Simulation summary

- K₂NiCl₅ (I4mm): SevenNet-l3i5+D3(BJ) (machine-learned potential) mean atomic volume 26.8 Å³/atom
- Mg2LaPt (Cmcm): HSE mean atomic volume 23.5 Å³/atom
- VPd₃ (P6₃/mmc): r²SCAN mean atomic volume 14.5 Å³/atom; vs experiment: VPd3 (I4/mmm): volume 14.34 Å³/atom (diffraction)
- ZrMn₂P₂ (I4/mmm): MACE-MPA-0 (machine-learned potential) (remark: doubtful: it relaxed to a cell whose proportions differ from the given one's by over 8%) mean atomic volume 13.3 Å³/atom
- Zn₂In₃ (P4/mbm): r²SCAN mean atomic volume 21.8 Å³/atom
- NiPtTe₁₀ (C2/m): r²SCAN mean atomic volume 29.5 Å³/atom
- RhNbSe₂Te₂ (Pm): r2SCAN+D3(BJ) mean atomic volume 24.0 Å³/atom
- Rh₄Cu (I4/m): r2SCAN+SOC mean atomic volume 13.4 Å³/atom